DFT results

r2SCAN+rVV10 predicts that Ir2Y5O12 (C2/m) has an elongation of the equilibrium crystal habit of 1.14, a flatness of the equilibrium crystal habit of 1.18, a relative area of the most exposed facet family in the Wulff construction of 41 %, a ⟨γ⟩_Wulff of 1.446 J/m^2, a ΔEf (5 nm particle) of -2.765 eV atom⁻¹ and a sphericity of the equilibrium crystal shape of 0.91.
the study of adsorption in HSE06+D4 (starting from r2SCAN's structures) gives the (001) surface plane of AlTi3B4 (Pmmm) an E_ads of OH (HSE06+D4) of -2.05 eV, an E_ads(Cl) from HSE06+D4 of -2.83 eV and a HSE06+D4 adsorption energy difference ΔE_Cl* − ΔE_OH* of -0.78 eV.
RPBE predicts that Zr4C3O (Cmmm) has a hydrogen adsorption energy calculated with the RPBE functional of 0.04 eV.
DFT (r2SCAN) predicts that SnSr35Ba18O54 (P1) has a heat of formation of -2.85 eV atom⁻¹.
DFT-PBEsol gives Zr2TaGe2 (P4/mbm) a theoretical band gap Eg of 0.00 eV.
DD-RSH-CAM predicts that CaO has a theoretical band gap energy Eg from DD-RSH-CAM of 7.06 eV. Experiment gives it a band gap of 7.0 eV.
DFT (r2SCAN) gives Rh4GdSr (F-43m) a current spin polarisation (positive for majority spin) of -12 %, a minimum plasma frequency over all directions of 4.45 eV, a max. eigenvalue of the ωp tensor of 4.45 eV, a product of bulk resistivity and electron mean free path of 12.1 10⁻¹⁶ Ω m², a product of bulk resistivity and mean free path along the most favourable axis of 12.1 10⁻¹⁶ Ω m² and a resistivity–mean free path product along the least favorable axis of 12.1 10⁻¹⁶ Ω m².
DFT (r2SCAN) gives Rh5FeSc2B2 (P4/mbm) a heat of formation of -0.81 eV atom⁻¹.
r2SCAN+U predicts that FeLaSrO4 (P4/nmm) has a net magnetization of 0.00 μB/atom.
r2SCAN+rVV10 predicts that the (130) surface plane of VTlO3 (Pbcm) has a surface energy of 0.41 J/m^2.
DFT (r2SCAN) gives NaSrHfSbO6 (F-43m) a shear modulus of 108 GPa and an elastic modulus of 270 GPa.
hybrid DFT (HSE06) predicts that Ba2SrWO6 (C2/m) has a net magnetization of 0.00 μB/atom.